Simulation summary

Compound & Symmetry & System & Method & Remark & Result & lab value \\
\hline
Mg₄PdPtCu₆ & R3̄m, rhombohedral & 1 + 1 superlattice & GGA-PBEsol & - & formation energy -0.32 eV/atom & - \\
Nb₂Ru₃Ge₂ & R3m, rhombohedral & - & PET-OMat-S (machine-learned potential) & - & elastic constant C44 70.83 GPa; highest Γ-point phonon frequency of the simulation cell 247.2 1/cm; ν_H 0.332; longitudinal acoustic velocity (polycrystalline average) 5.751 km s⁻¹; S-wave velocity of the polycrystalline material 2.886 km s⁻¹; Debye temperature from elastic constants 380.6 K & - \\
CuGeAsS & R3m, rhombohedral & - & SCAN+rVV10 & doubtful: it includes the strain energy of another functional's geometry & formation energy -0.27 eV/atom & - \\
YNiCuZn & R3m, rhombohedral & - & GGA-PBEsol & - & average DOS within approximately ±0.4 eV of the Fermi level 0.566 states/eV per atom & - \\
Pd₂AgAl & P4/mmm, tetragonal & - & RPA@r2SCAN & - & formation energy -0.64 eV/atom & - \\
VPd₂ & Immm, orthorhombic & - & rMS-RPBEl & - & V/N 14.1 Å^3/atom & volume = 14.18 Å³/atom (diffraction) \\
RuN₂ (ruthenium dinitride) & Pnnm, orthorhombic & - & GGA-PBEsol & - & V/N 8.8 Å^3/atom & - \\
Fe₂Co₂Al₃Si & P4mm, tetragonal & 2 + 2 superlattice & PBEsol+DMFT & - & largest lasting magnetic moment of any d shell in the paramagnetic regime 0.437 μ_B; largest instantaneous d-electron local moment 1.658 μ_B; quasi-particle mass in units of the bare band mass 1.473 & - \\
ordered K₀.₅Na₀.₅YbSe₂ & P3̄m1, trigonal & 2 + 2 superlattice & HSE06 hybrid DFT & - & electron band mass 0.50 m₀ & - \\
TiCo2As2 & P-3m1 & - & r2SCAN meta-GGA & doubtful: the average over energy may be far from the value at the Fermi level itself, and can even change the other way & average DOS within approximately ±0.4 eV of the Fermi level 0.791 states/eV per atom & - \\
GaTeSiAs & - & sheet, two layers, parallel, Te over Te & HSE06+D3 & - & length of lattice vector a 3.850 Å; mean nearest-neighbour (NN) spacing 2.453 Å; thickness d from the bottommost to the topmost atom 13.10 Å; centre-to-centre interlayer spacing 8.346 Å & - \\
ordered V₂Al₀.₅In₀.₅C & P6̄m2, hexagonal & 1 + 1 superlattice & PET-MAD-S 1.6 (machine-learned potential) & - & bulk modulus B_0 147 GPa & - \\
RuPtCoNi₂Al₃ & R3m, rhombohedral & 1 + 1 superlattice & HSE06 hybrid DFT & - & average DOS within approximately ±0.4 eV of the Fermi level 0.189 states/eV per atom; near-E_F spin polarization 48.56 %; maximum local spin moment 2.196 μ_B & - \\
CrFeIrPt & Pmm2, orthorhombic & 1 + 1 superlattice & BEEF-vdW & not the ground state & magnetic moment 1.47 μB per atom & - \\
Zr2Fe & I4/mmm & - & TPSS & - & average DOS within approximately ±0.4 eV of the Fermi level 1.105 states/eV per atom; near-E_F spin polarization -3.67 %; maximum local spin moment 1.244 μ_B & - \\
TiNbBi & P4/nmm, tetragonal & - & MS-PBEl & doubtful: it includes the strain energy of another functional's geometry & formation energy -0.07 eV/atom & - \\
HfZr₂AlN & Cmcm, orthorhombic & - & PET-OMat-S (machine-learned potential) & - & formation energy -1.00 eV/atom & - \\
HfTi₂AlN & Cmcm, orthorhombic & - & r2SCAN meta-GGA & - & average DOS within approximately ±0.4 eV of the Fermi level 0.514 states/eV per atom & - \\
ordered Hf₀.₅Ti₀.₅Se₀.₅Te₁.₅ & Pm, monoclinic & - & HSE06+D3(BJ) & - & calculated E_g 0.00 eV & - \\
Ta₂NiRh & Pmm2, orthorhombic & 3 + 3 superlattice & r2SCAN meta-GGA & - & average DOS within approximately ±0.4 eV of the Fermi level 0.894 states/eV per atom & - \\
AgGaSeS & Pmm2, orthorhombic & 3 + 3 superlattice & HSE06 hybrid DFT & - & calculated E_g 1.13 eV & AgGaSeS (alloy, I-42d): band gap = 2.33 eV (nanostructure, UV-vis absorption edge extrapolation) \\
Zr8NiPtAlGa & P4 & 2 + 2 superlattice & GGA-PBEsol & - & formation energy -0.48 eV/atom & - \\
MnCu₅ & Amm2, orthorhombic & - & HISS & not the ground state & calculated E_g 0.00 eV & - \\
Pt₂Rh₂CuAl₃ & Pmm2, orthorhombic & 2 + 2 superlattice & MACE-MPA-0 (machine-learned potential) & - & formation energy -0.85 eV/atom & - \\
ordered PbSbO₂I₀.₅Cl₀.₅ & Amm2, orthorhombic & - & GGA-PBEsol & - & formation energy -1.26 eV/atom & - \\
PrTiGe & P4/nmm, tetragonal & - & GGA-PBEsol & - & V/N 21.1 Å^3/atom & volume = 22.24 Å³/atom (diffraction) \\
YSiGe & P2/c, monoclinic & 2 + 2 superlattice & r2SCAN meta-GGA & - & V/N 20.4 Å^3/atom & - \\
Cu2C2N2SeS & Pc & 2 + 2 superlattice & r2SCAN meta-GGA & - & formation energy 0.16 eV/atom & - \\
PbFCl-type lanthanum fluoroselenide & - & - & GGA-PBEsol & - & formation energy -3.03 eV/atom & - \\
BaCuSeF & P4/nmm, tetragonal & - & GGA-PBEsol & - & V/N 19.6 Å^3/atom & - \\
MnCoRu₄Sb₂ & P4/mmm, tetragonal & 2 + 2 superlattice & GGA-PBEsol & not the ground state & V/N 14.4 Å^3/atom & - \\
La₂AuZnGe₂ & P6̄m2, hexagonal & - & r2SCAN meta-GGA & - & formation energy -0.87 eV/atom & - \\